At the vdW-DF2 level, Cd4HgS2Se3 (space group R3m) shows a cell volume per atom of 30.9 Å3/atom.

At the PBEsol level, SrGa4S7 (space group C2/c) shows a transverse sound velocity v_t of the polycrystalline aggregate of 2.314 km/s and an elastic-constant Debye temperature T_D of 266.4 K.

According to RS-DDH, rhombohedral Al4C3 (space group R-3m) ([11-20] axis strained uniaxially by +1%) has a computed direct gap E_g,dir of 2.856 eV.

At the r2SCAN level, Au3Al2GaSe6 (space group C2/m) (remark: doubtful: the cells may differ in a second way, such as a distortion that only some of them made, so their differences needn't come from the stated change) shows an AuAlSe2–AuGaSe2 mixing energy (R-3m endmembers as reference) of 0.852 meV per atom.

At the PBEsol level, HfZrV2Ge2 (space group I4mm) (using the HfZrNb2Ge2 cell parameters) (remark: without LO-TO splitting) shows a maximum zone-center phonon frequency (no LO-TO splitting) of 248 cm^-1.

At the r2SCAN level, MnNi3Ga2 (space group P-3m1) (under biaxial strain of +0.75% in the (0001) plane) shows a DOS within ~0.2 eV of E_F of 0.590 states/eV per atom, a spin polarization near the Fermi level of -29.71 %, a maximum local spin moment of 3.823 μ_B, an E_strained − E_unstrained of 1.528 meV per atom and an average in-plane stress (tensile positive) of 2.591 GPa.

According to PBEsol, NbO (space group P4/nmm) has a DOS within ~0.2 eV of E_F of 0.705 states/eV per atom and an average v_F of 3.511 10⁵ m/s.

According to GFN1-xTB (tight binding), Ga5P2As2Sb (space group R3m) (-0.5% biaxial strain in the (10-10) plane) has an E_strained − E_unstrained of 0.353 meV per atom and an average in-plane stress (tensile positive) of -0.527 GPa.

At the HISS level, Zn3PtSn8 (space group Pm-3m) shows a lowest zone-center optical phonon frequency (negative if imaginary) of 55.45 cm^-1.

According to HISS+SOC, LaPtNiAl (space group R3m) has a cell volume per atom of 19.7 Å3/atom.

According to r2SCAN, TiRe (space group Pm-3m) has a DOS within ~0.2 eV of E_F of 0.762 states/eV per atom, an average v_F of 6.122 10⁵ m/s, a direction-averaged Drude plasma frequency of 7.770 eV and a ρ × λ (directional average) of 6.271 10⁻¹⁶ Ω m².

According to HSE06, Mg3Sc4Hf (space group P4/mmm) has a computed band gap E_g of 0.00 eV.

According to HSE03, chalcopyrite CuBSe2 (space group I-42d) has a computed band gap E_g of 2.21 eV.

At the HSE06 level, K2Na2MgZn3P4 (space group Fmm2) (+2% uniaxial strain along [100]) shows a unit-cell parameter a of 8.490 angstrom, a b-axis length of 8.353 angstrom, a c lattice constant of 14.92 angstrom, a density ρ of 2.941 g cm⁻³, a mean nearest-neighbour (NN) spacing of 2.722 angstrom and a minimum first-shell coordination distance d_min of P of 2.468 angstrom.

According to LDA+SOC, CsKGeCl6 (space group F-43m) (remark: without LO-TO splitting) has a maximum zone-center phonon frequency (no LO-TO splitting) of 307 cm^-1.

At the HSE06 level, BaZnO2 (space group Cmcm) (+2% biaxial strain in the (010) plane) shows a computed direct gap E_g,dir of 3.767 eV, an E_strained − E_unstrained of 6.535 meV per atom and an average in-plane stress (tensile positive) of 3.323 GPa.

According to MACE-MPA-0 (machine-learned potential), BaNi2Ga2 (space group C2/m) has a formation enthalpy of -0.35 eV per atom.

At the LAK level, BeCd3Se4 (space group I-42m) shows an average electron effective mass of 0.16 m₀.

At the HSE12s level, Nb2Ru (space group P-3m1) shows a lowest zone-center optical phonon frequency (negative if imaginary) of 187.1 cm^-1.

According to PBEsol, SiNbC2 (space group I41/amd) has a cell volume per atom of 9.9 Å3/atom.

At the PET-OMAD-S (machine-learned potential) level, Cu2IrAg (space group P4/mmm) shows a lowest zone-center optical phonon frequency (negative if imaginary) of -28.44 cm^-1.

According to HSE06+D3, AuPS2 (space group Pm) (+2% biaxial (100) strain at constant perpendicular cell length) (remark: without LO-TO splitting) has a maximum zone-center phonon frequency (no LO-TO splitting) of 600 cm^-1.

According to r2SCAN, wurtzite ZnS (space group P63mc) (+0.75% uniaxial strain along [1-100]) has a cell volume per atom of 19.6 Å3/atom. Experimentally, unstrained ZnS (P63mc) has a volume of 19.81 Å³/atom (diffraction).

At the LDA level, Mg4Cd2Te3S3 (space group P1) (remark: doubtful: it includes the strain energy of another functional's geometry) shows a formation enthalpy of -0.93 eV per atom.

According to HSE03, TiTeSe2S2 (space group P-1) has a computed band gap E_g of 0.35 eV.

At the HSE12s level, Al2BN2P (space group Imm2) shows a computed band gap E_g of 1.73 eV.

At the LDA level, CeHI2 (space group P63/mmc) shows a DOS within ~0.2 eV of E_F of 2.945 states/eV per atom, a spin polarization near the Fermi level of 99.84 % and a maximum local spin moment of 0.898 μ_B.

According to r2SCAN, TiHfCN (space group Pmm2) (on the lattice of TiNbCN) has a DOS within ~0.2 eV of E_F of 0.556 states/eV per atom, an average v_F of 2.969 10⁵ m/s, a direction-averaged Drude plasma frequency of 3.727 eV and a ρ × λ (directional average) of 12.65 10⁻¹⁶ Ω m².

According to HSE06, TiCuPtAl (space group F-43m) has a computed band gap E_g of 0.00 eV.

According to PBEsol, LuSc3N4 (space group P-43m) has a cell volume per atom of 14.8 Å3/atom.

At the HSE06+D3(BJ) level, W2Se3Te (space group Cm) shows a computed band gap E_g of 1.17 eV.

According to HSE06, SiGe (space group P3m1) (at a pressure of 1.5 GPa) has a cell volume per atom of 21.0 Å3/atom.